Calculations on W3Ge (P4/mmm, #123) (in the V3Ge lattice) with r²SCAN yield a density of electronic states g(E) within roughly 0.2 eV on either side of the Fermi level of 0.585 states/eV per atom, an avg. Fermi velocity vF of 5.941 10⁵ m/s, an orientationally averaged unscreened plasma frequency of 7.225 eV, an intraband plasma energy for polarisation parallel to the basal plane of 7.332 eV, an intraband plasma frequency ωp (E ∥ c) of 7.008 eV and a direction-averaged ρλ of 6.689 10⁻¹⁶ Ω m².
With rVV10, we obtain for ordered GeS0.5Se0.5Te (P3m1, #156) a density of electronic states g(E) within roughly 0.2 eV on either side of the Fermi level of 0.702 states/eV per atom.
With r²SCAN, we obtain for LiIBr2 (P63/mmc) a hole effective mass mh* harmonically averaged over directions of 1.157 m_e.
With r²SCAN, we obtain for KSeO2F (potassium fluoroselenite) (P21/m, #11) an E_f of -1.65 eV atom⁻¹.
With GGA-PBEsol, we obtain for ordered Cd0.25Zn0.75Te (Pmm2, #25) a computed energy gap of 1.00 eV.
With WC, we obtain for CsNbO3 (R3m) an average volume per atom of 14.9 Å³/atom. Experiment gives CsNbO3 (P21/c) a volume of 18.67 Å³/atom (diffraction).
With HSE06, we obtain for CdPb2HgSTe3 (Pm) an average volume per atom of 37.5 Å³/atom.
With r2SCAN+D3(BJ)-ATM, we obtain for Zn5Ti (P2/m, #10) an average volume per atom of 14.2 Å³/atom.
Calculations on ZrGeO4 (I41/a) (+1.5% biaxial strain in the (001) plane, other dimensions held) with HSE06+BSE yield a BSE refractive index at 589 nm of 2.208.
Calculations on AgAlSiSe4 (I-4) (-2% uniaxial strain along [001]) with r²SCAN yield a total energy per atom referenced to zero strain of 0.780 meV per atom and a σ (uniaxial, tension positive) of -0.484 GPa.
With HSE06+D3, we obtain for ordered AlSeCl0.5Br0.5 (Cm, #8) an average volume per atom of 29.7 Å³/atom.
Calculations on Y4CNS2 (P2/m, #10) with PET-OMat-S (machine-learned potential) yield a Voigt–Reuss–Hill shear modulus of 75.99 GPa, an E_Hill of 184.8 GPa, a VRH Poisson's ratio of 0.216, a longitudinal sound velocity vl (polycrystalline) of 6.445 km/s, a shear sound speed (polycrystalline) of 3.879 km/s and a Debye temperature derived from elastic moduli of 484.5 K.